## chalcopyrite LiGaTe2 (space group I-42d)
HSE06 with spin-orbit coupling where it matters, averaged at 300 K, over all directions results
mean hole mass in HSE06: 0.52 mₑ

## hexagonal GaTe (space group P63/mmc)
r2SCAN's bands fitted to HSE06's (with spin-orbit coupling) results
band gap of the bands used, in HSE06 with spin-orbit coupling: 0.78 eV

## strontium hafnium oxide SrHfO3 (space group Pnma)
DFT-HSE06 results
calculated least direct gap: 5.88 eV
experiment: SrHfO3 (Pnma): band gap 6.1 eV (film, spectroscopic ellipsometry)

## zirconium nitride Zr6N (space group R-3)
DFT-r2SCAN results
formation energy: -0.6 eV per atom

## DyOF (space group R-3m)
HSE06+D3 results
formation energy: -4.1 eV per atom

## lithium hafnium sulfide Li2HfS3 (space group C2/m), (131) surface plane
DFT-r2SCAN results
surface energy: 0.5 J/m²

## zinc titanium oxide Zn3Ti2O7 (space group Cmc21)
r2SCAN+rVV10 results
net magnetic moment: 0.0 μB per atom

## zircon-type ScPO4
DFT-r2SCAN results
lattice thermal conductivity in its best direction at 300 K by the Boltzmann equation in r2SCAN: 22.28 W/(m K)

## ErYAl2O6 (space group Pmc21), (100) surface
DFT-r2SCAN results
surface energy: 1.9 J/m²

## (10-1)-oriented Zr8C3O2 surface (space group C2/m)
DFT-r2SCAN results
work function: 3.7 eV

## Na17Fe5O16 (space group Cm)
r2SCAN+U results
remark: the magnetic order is undecided
largest atomic moment: 3.67 μB
magnetisation: 0.11 T
lead of parallel spins over the best other order: -122 meV per magnetic atom

## Ba2Rh3 intermetallic (space group P-3m1)
DFT-PBEsol results
density: 6.28 g/cm³
energy above competing phases: 22 meV/atom
states at Fermi level: 1.28 per eV per atom

## Sr2PdO3 (space group Immm)
HSE06 with spin-orbit coupling where it matters, averaged at 300 K, over all directions results
mean hole mass in HSE06: 1.69 mₑ

## anhydrite (CaSO4) (space group Cmcm)
r2SCAN+rVV10 results
volume: 12 Å³ per atom
experiment: volume 12.73 Å³/atom (diffraction)

## BaNi2(AsO4)2 (space group R-3)
r2SCAN+DMFT at 600 K with no U on the anions results
absorption coefficient at 633 nm by DMFT: 0.0 per μm
reflectance at 633 nm by DMFT: 10 %

## titanium vanadium oxide Ti6VO12 (space group R-3)
DFT-r2SCAN results
largest atomic moment: 1.70 μB
magnetisation: 0.31 T
size of the spin polarisation at Fermi level: 100 %
lead of parallel spins over the best other order: 69 meV per magnetic atom

## SrLaPb6 intermetallic (space group P4/mmm)
DFT-r2SCAN results
root-mean-square Fermi velocity: 8.00 10⁵ m/s
plasma frequency along a: 5.49 eV
plasma frequency along b: 5.49 eV
plasma frequency along c: 6.27 eV

## silver mercury fluoride AgHgF6 (space group P-1)
Boltzmann equation in r2SCAN results
mean width of the phonons, as a share of their frequency, at 300 K by the Boltzmann equation in r2SCAN: 9.30 %

## copper manganese telluride Cu4MnTe4 (space group C2/m)
r2SCAN+U results
volume: 23 Å³ per atom

## scandium zirconium nitride Sc2ZrN3 (space group C2/m)
DFT-r2SCAN results
density: 5.33 g/cm³
energy above competing phases: 1 meV/atom
cohesive energy: 6.83 eV/atom
states at Fermi level: 0.19 per eV per atom

## tungsten boride W3B2 (space group P4/mbm)
DFT-r2SCAN results
volume: 11 Å³ per atom

## vanadium oxide VO (space group Pmmn)
r2SCAN, quasi-harmonic to first order results
mean linear thermal expansion at 300 K by r2SCAN: 8.1 10⁻⁶/K
mean linear thermal expansion from 300 to 1000 K by r2SCAN: 9.8 10⁻⁶/K
mean Grüneisen parameter at 300 K by r2SCAN: 1.31
thermal pressure coefficient at 300 K by r2SCAN: 4.38 MPa/K

## Ga4GeAs2Te (space group I-42m)
r2SCAN+rVV10 results
density: 5.37 g/cm³
energy above competing phases: 15 meV/atom
cohesive energy: 3.41 eV/atom

## Ti4Al2CO (space group P-3m1)
DFT-r2SCAN results
formation energy: -1.2 eV per atom

## CdAlSbTe (space group Pca21)
DFT-r2SCAN results
volume: 32 Å³ per atom

## CeB2O4Cl (space group P-1)
HSE06+D3 results
largest atomic moment: 0.94 μB
magnetisation: 0.11 T
lead of parallel spins over the best other order: 0.0 meV per magnetic atom

## CuInSeS (space group I212121), gap: HSE06, wavelength: 1310, thickness: 500
DFT-r2SCAN results
calculated Kane energy of the transition across the least direct gap: 1.41 eV

## KMgBO3 (space group P213), (110) surface
DFT-r2SCAN results
surface energy: 0.8 J/m²

## Ba2ThSe4 (space group Pbam)
r2SCAN+rVV10, harmonic results
lowest phonon among the waves that double the cell (negative if imaginary) by r2SCAN: 24 cm⁻¹
highest phonon at Γ without the LO shift by r2SCAN: 198 cm⁻¹
lowest optical phonon at Γ (negative if imaginary) by r2SCAN: 41 cm⁻¹
mean phonon frequency by r2SCAN: 110 cm⁻¹
zero-point energy by r2SCAN: 20.4 meV per atom
ratio of the lowest phonon gap's upper edge to its lower by r2SCAN with dispersion forces (1 if there is no gap): 1

## zinc chromium selenide ZnCr5Se8 (space group C2/m), (001) surface plane
DFT-r2SCAN results
surface energy: 0.4 J/m²

## Ca2AlO3Br (space group P4/nmm)
AMSET (on r2SCAN's bands) results
mobility of electrons in the photodiode: 13.2 cm²/(V s)
mobility of holes in the photodiode: 10.1 cm²/(V s)

## calcium thorium niobium oxide CaThNb2O8 (space group C2)
HSE06, of the electrons alone, at long wavelengths results
birefringence: 0.100
refractive index: 2.044